Computed values

Crystal	experimental value	Functional	Mean atomic volume [Å³/atom]
δ-LiAlO2	LiAlO2 (P41212): volume 10.43 Å³/atom (345 K, diffraction)	r²SCAN	7.7